crystal  symmetry  theory  remark  result  observed
LuPdGa2  Cmmm  PET-OMAD-S (machine-learned potential)  doubtful: it relaxed to a cell whose proportions differ from the given one's by over 8%  polycrystalline shear modulus in the Voigt-Reuss-Hill approximation 32.59 GPa; Hill-averaged Young's modulus 87.66 GPa  -
CoNi3Ge8  P4/mmm  SevenNet-l3i5 (machine-learned potential)  -  polycrystalline shear modulus in the Voigt-Reuss-Hill approximation 14.69 GPa; Hill-averaged Young's modulus 42.04 GPa; elastic stiffness c11 123.9 GPa; elastic stiffness c12 88.04 GPa; elastic stiffness c13 93.00 GPa; elastic stiffness c33 117.3 GPa  -
Hf2TiVN4  P2/m  MACE-MPA-0 (machine-learned potential)  -  polycrystalline shear modulus in the Voigt-Reuss-Hill approximation 120.8 GPa; Hill-averaged Young's modulus 309.1 GPa; Poisson's ratio (Hill) 0.279; polycrystalline P-wave velocity 6.241 km/s; S-wave velocity of the polycrystalline material 3.455 km/s; Debye temperature from elastic wave velocities 523.4 K  -
rhombohedral ordered YSc₀.₅Al₀.₅N₂  R3m  MACE-MPA-0 (machine-learned potential)  -  polycrystalline shear modulus in the Voigt-Reuss-Hill approximation 104.9 GPa; Hill-averaged Young's modulus 264.7 GPa; elastic stiffness c11 333.0 GPa; elastic stiffness c12 131.2 GPa; elastic stiffness c13 90.14 GPa; elastic stiffness c33 374.9 GPa  -
tetragonal ZrO₂ (zirconia)  P4₂/nmc  optB88-vdW  -  polycrystalline shear modulus in the Voigt-Reuss-Hill approximation 60.19 GPa; Hill-averaged Young's modulus 161.9 GPa; elastic stiffness c11 345.5 GPa; elastic stiffness c12 213.0 GPa; elastic stiffness c13 56.54 GPa  Young's modulus = 200 GPa (TZP ceramic); ZrO2 (baddeleyite, P21/c): shear modulus = 97 GPa
tetragonal YBiV₂O₈  I4̄  MACE-MPA-0 (machine-learned potential)  -  polycrystalline shear modulus in the Voigt-Reuss-Hill approximation 50.59 GPa; Hill-averaged Young's modulus 134.9 GPa; elastic stiffness c11 213.1 GPa; elastic stiffness c12 111.7 GPa; elastic stiffness c13 94.99 GPa; elastic stiffness c33 187.4 GPa  -
tetragonal Hg₂ZnTe₃  I4̄m2  PET-OMat-S+D3(BJ) (machine-learned potential)  -  polycrystalline shear modulus in the Voigt-Reuss-Hill approximation 14.81 GPa; Hill-averaged Young's modulus 39.76 GPa; elastic stiffness c11 66.47 GPa; elastic stiffness c12 22.53 GPa; elastic stiffness c13 36.70 GPa; elastic stiffness c33 53.14 GPa  -
Cu2CdSnO4  C2/m  MACE-MPA-0+D3(BJ) (machine-learned potential)  -  polycrystalline shear modulus in the Voigt-Reuss-Hill approximation 29.49 GPa; Hill-averaged Young's modulus 80.56 GPa  -
fluorite calcium fluoride  -  BLYP  -  polycrystalline shear modulus in the Voigt-Reuss-Hill approximation 36.22 GPa; Hill-averaged Young's modulus 93.29 GPa; elastic stiffness c11 146.2 GPa; elastic stiffness c12 36.85 GPa; elastic stiffness c44 27.32 GPa  shear modulus = 42 GPa (cubic, 293 K, polycrystal average from single-crystal data), Young's modulus = 110 GPa, C11 = 165 GPa (single crystal, 220 K), C12 = 44.8 GPa (fluorite, single crystal, 298 K), C44 = 34.7 GPa (cubic, single crystal, 298 K)
trigonal SnSSe  P3̄m1  rev-vdW-DF2  -  polycrystalline shear modulus in the Voigt-Reuss-Hill approximation 19.73 GPa; Hill-averaged Young's modulus 49.35 GPa; elastic stiffness c11 108.6 GPa; elastic stiffness c12 30.55 GPa; elastic stiffness c13 14.97 GPa  -
rhombohedral TaCuAl₁₀  R3̄  EAM (force field)  -  polycrystalline shear modulus in the Voigt-Reuss-Hill approximation 23.28 GPa; Hill-averaged Young's modulus 63.84 GPa; elastic stiffness c11 132.2 GPa; elastic stiffness c12 77.56 GPa; elastic stiffness c13 53.68 GPa; elastic stiffness c33 116.4 GPa  -
cubic LiIrIn₂  Fm3̄m  PET-OMat-S (machine-learned potential)  -  polycrystalline shear modulus in the Voigt-Reuss-Hill approximation 35.45 GPa; Hill-averaged Young's modulus 94.97 GPa; elastic stiffness c11 117.3 GPa; elastic stiffness c12 89.24 GPa; elastic stiffness c44 64.75 GPa; Poisson's ratio (Hill) 0.339  -
monoclinic ZrNb₂CrN₄  Cm  MACE-MPA-0 (machine-learned potential)  -  polycrystalline shear modulus in the Voigt-Reuss-Hill approximation 104.0 GPa; Hill-averaged Young's modulus 275.5 GPa; Poisson's ratio (Hill) 0.325; polycrystalline P-wave velocity 7.392 km/s; S-wave velocity of the polycrystalline material 3.766 km/s; Debye temperature from elastic wave velocities 566.6 K  -
trigonal InAl₂Sb₂As  P3m1  SevenNet-l3i5 (machine-learned potential)  -  polycrystalline shear modulus in the Voigt-Reuss-Hill approximation 18.50 GPa; Hill-averaged Young's modulus 49.36 GPa; elastic stiffness c11 75.88 GPa; elastic stiffness c12 36.36 GPa; elastic stiffness c13 34.40 GPa; elastic stiffness c33 84.19 GPa  -
hexagonal MoN₂ (molybdenum dinitride)  P6₃/mmc  PBEsol  -  polycrystalline shear modulus in the Voigt-Reuss-Hill approximation 219.5 GPa; Hill-averaged Young's modulus 545.8 GPa; elastic stiffness c11 549.2 GPa; elastic stiffness c12 189.2 GPa; elastic stiffness c13 207.6 GPa  -
rhombohedral ordered CdSn₀.₅Si₀.₅O₃  R3  MACE-MPA-0 (machine-learned potential)  -  polycrystalline shear modulus in the Voigt-Reuss-Hill approximation 42.82 GPa; Hill-averaged Young's modulus 116.3 GPa; elastic stiffness c11 272.0 GPa; elastic stiffness c12 130.6 GPa; elastic stiffness c13 69.83 GPa; elastic stiffness c33 188.1 GPa  -
rock salt indium nitride  Fm3̄m  LDA  -  polycrystalline shear modulus in the Voigt-Reuss-Hill approximation 111.0 GPa; Hill-averaged Young's modulus 279.8 GPa; elastic stiffness c11 310.2 GPa; elastic stiffness c12 136.2 GPa; elastic stiffness c44 130.7 GPa  -
monoclinic ordered SnGe₀.₅Si₁.₅N₄  Pm  SevenNet-0 (machine-learned potential)  -  polycrystalline shear modulus in the Voigt-Reuss-Hill approximation 61.74 GPa; Hill-averaged Young's modulus 161.4 GPa; Poisson's ratio (Hill) 0.307; estimated Vickers hardness (empirical correlation) 9.323 GPa; polycrystalline P-wave velocity 6.861 km/s; S-wave velocity of the polycrystalline material 3.621 km/s  -
K2Hg3Si2S8  C2  PET-OMat-S (machine-learned potential)  -  polycrystalline shear modulus in the Voigt-Reuss-Hill approximation 8.12 GPa; Hill-averaged Young's modulus 21.00 GPa; Poisson's ratio (Hill) 0.293; polycrystalline P-wave velocity 2.617 km/s; S-wave velocity of the polycrystalline material 1.415 km/s; Debye temperature from elastic wave velocities 156.5 K  -
L12 TiZn₃  Pm3̄m  SevenNet-0 (machine-learned potential)  -  polycrystalline shear modulus in the Voigt-Reuss-Hill approximation 23.50 GPa; Hill-averaged Young's modulus 65.60 GPa; elastic stiffness c11 139.2 GPa; elastic stiffness c12 87.57 GPa; elastic stiffness c44 22.07 GPa; Poisson's ratio (Hill) 0.396  -
monoclinic ordered Pb₃SnSe₃.₅Te₀.₅  Pm  PET-OMAD-S (machine-learned potential)  -  polycrystalline shear modulus in the Voigt-Reuss-Hill approximation 22.14 GPa; Hill-averaged Young's modulus 57.47 GPa; Poisson's ratio (Hill) 0.298; polycrystalline P-wave velocity 3.129 km/s; S-wave velocity of the polycrystalline material 1.679 km/s; Debye temperature from elastic wave velocities 182.6 K  -
monoclinic Y₂Sc₃InAs₆  Cm  PET-OMat-S (machine-learned potential)  -  polycrystalline shear modulus in the Voigt-Reuss-Hill approximation 39.07 GPa; Hill-averaged Young's modulus 99.68 GPa  -
hexagonal Ru₅Ni  P6̄m2  SevenNet-0 (machine-learned potential)  -  polycrystalline shear modulus in the Voigt-Reuss-Hill approximation 26.20 GPa; Hill-averaged Young's modulus 76.23 GPa; elastic stiffness c11 302.4 GPa; elastic stiffness c12 265.8 GPa; elastic stiffness c13 260.1 GPa; elastic stiffness c33 359.9 GPa  -
ω-zirconium  -  PET-OMat-S (machine-learned potential)  -  polycrystalline shear modulus in the Voigt-Reuss-Hill approximation 43.01 GPa; Hill-averaged Young's modulus 112.2 GPa; elastic stiffness c11 162.6 GPa; elastic stiffness c12 82.43 GPa; elastic stiffness c13 43.67 GPa; elastic stiffness c33 196.4 GPa  shear modulus = 45.1 GPa (ultrasonic interferometry at 6.9-10.9 GPa), Young's modulus = 118.3 GPa (ultrasonic velocities)